Au<sub>2</sub>Mg<sub>4</sub>Sn [R-3m, No. 166], neutral Mg on the Au site, 28-atom cell, from the pure elements
functional: r²SCAN+SOC
E<sub>f</sub>: 1.71 eV

Zr4P3O [Cmmm]
functional: r²SCAN
atomic volume: 16.9 Å³/atom

Ir2Ni10CuAu3 [Pmmm]
functional: r²SCAN
calculated band gap: 0.00 eV

O<sub>5</sub>TiW [Cm, No. 8], (010) surface, 3.8 Å film
functional: r²SCAN
ionization potential (IP): 7.13 eV

In<sub>2</sub>MgSr<sub>3</sub>, (110)-cut slab, about 9 Å thick
functional: WC
calculated band gap: 0.00 eV

wolframite NiO<sub>4</sub>W, Se dopant on an O site (next to 1 Ni and 2 W), 1 in 16
functional: GGA-PBEsol
remark: not the ground state
substitutional energy: 4.66 eV

rhombohedral KNbO3 [R3m]
functional: GGA-PBEsol
atomic volume: 12.8 Å³/atom
measured: KNbO3 (P4mm): volume 12.98 Å³/atom (diffraction)

GaLa<sub>4</sub>Zn<sub>3</sub> [R-3m, No. 166]
functional: r²SCAN
formation energy per atom: -0.40 eV/atom